DFT (PBEsol) predicts that CaNiZnSi2 (I-4m2) has a second-order elastic constant C33 of 195.5 GPa, a second-order elastic constant C44 of 64.29 GPa, a Poisson's ratio (Voigt–Reuss–Hill average) of 0.260, a polycrystalline longitudinal sound velocity of 6.248 km/s, a S-wave velocity of the polycrystalline material of 3.558 km/s and a Debye characteristic temperature from elastic data of 468.9 K.

DFT (PBEsol) predicts that ordered Mg0.5Zn0.5SiSb2 (I-4, no. 82) has a second-order elastic constant C33 of 70.74 GPa, a second-order elastic constant C44 of 31.95 GPa, a largest normal-mode wavenumber at the simulation cell's Brillouin-zone center of 334.5 cm-1, a Poisson's ratio (Voigt–Reuss–Hill average) of 0.295, a polycrystalline longitudinal sound velocity of 4.257 km/s and a S-wave velocity of the polycrystalline material of 2.293 km/s.

In the lab, AsGa (F-43m) shows a Poisson's ratio of 0.25, a longitudinal speed of sound of 5.24 km/s, a transverse speed of sound of 3.35 km/s (300 K) and a Debye temperature of 345 K (calorimetric, low-temperature T^3 limit of the heat capacity). DFT (r2SCAN) gives AsGa (P6_3/mmc, no. 194) a second-order elastic constant C33 of 121.3 GPa, a second-order elastic constant C44 of 35.07 GPa, a Poisson's ratio (Voigt–Reuss–Hill average) of 0.350, a polycrystalline longitudinal sound velocity of 4.274 km/s, a S-wave velocity of the polycrystalline material of 2.051 km/s and a Debye characteristic temperature from elastic data of 256.7 K.

DFT (PBEsol) gives Pd3PtSr2 (R-3m, no. 166) a second-order elastic constant C33 of 185.5 GPa, a second-order elastic constant C44 of 40.41 GPa, a Poisson's ratio (Voigt–Reuss–Hill average) of 0.323, a polycrystalline longitudinal sound velocity of 4.083 km/s, a S-wave velocity of the polycrystalline material of 2.089 km/s and a Debye characteristic temperature from elastic data of 258.7 K.